Benchmark for C4H5GdN2O7S (P21/c)

Volume. In the lab it is 10.60 Å³/atom (293 K, diffraction). Calculations give 10.37 Å³/atom with r2SCAN+rVV10.